First-principles data

- Co₆WTa [P4/mmm], -3.6% axial strain in the [110] direction: PBE average volume per atom 11.6 A^3/atom
- wurtzite cadmium selenide: PBE average volume per atom 29.8 A^3/atom [experiment: volume 28.05 Å³/atom (diffraction)]
- WNbS₂Se₂ [Pm]: GFN1-xTB (tight binding) average volume per atom 17.5 A^3/atom
- AuLiO [Fddd]: MACE-MPA-0 (machine-learned potential) average volume per atom 13.2 A^3/atom
- Zn₄SSe₂Te [Amm2]: Stillinger-Weber (force field) average volume per atom 23.6 A^3/atom
- Ti₂Zr₃HfN₆ [Amm2], +1.5% isotropic strain within the (001) plane: r2SCAN average volume per atom 11.5 A^3/atom
- CSi₄ [R3m]: PBEsol average volume per atom 15.7 A^3/atom
- Ge3N4 [P31c], -1.6% biaxial strain in the (0001) plane: PET-OMAD-S (machine-learned potential) average volume per atom 12.2 A^3/atom
- titanium [Im-3m], under 2 GPa: PBEsol average volume per atom 16.2 A^3/atom [experiment: Ti (Im-3m) at ambient pressure: volume 17.68 Å³/atom (298 K, diffraction)]
- Sn₂CoMnO₆ [R3], +3% isotropic strain within the (0001) plane: rigid-ion Morse (force field) (remark: not the ground state) average volume per atom 11.9 A^3/atom
- Li9Ge4 [P63/mmc], +1.2% uniaxial strain along [0001]: PBE average volume per atom 16.1 A^3/atom [experiment: unstrained Li9Ge4 (Cmcm): volume 16.61 Å³/atom (diffraction)]
- hexagonal diamond Si [P63/mmc], -1.2% uniaxial strain along [1-100]: PBE average volume per atom 20.3 A^3/atom [experiment: unstrained Si (Fd-3m): volume 20.02 Å³/atom (diffraction)]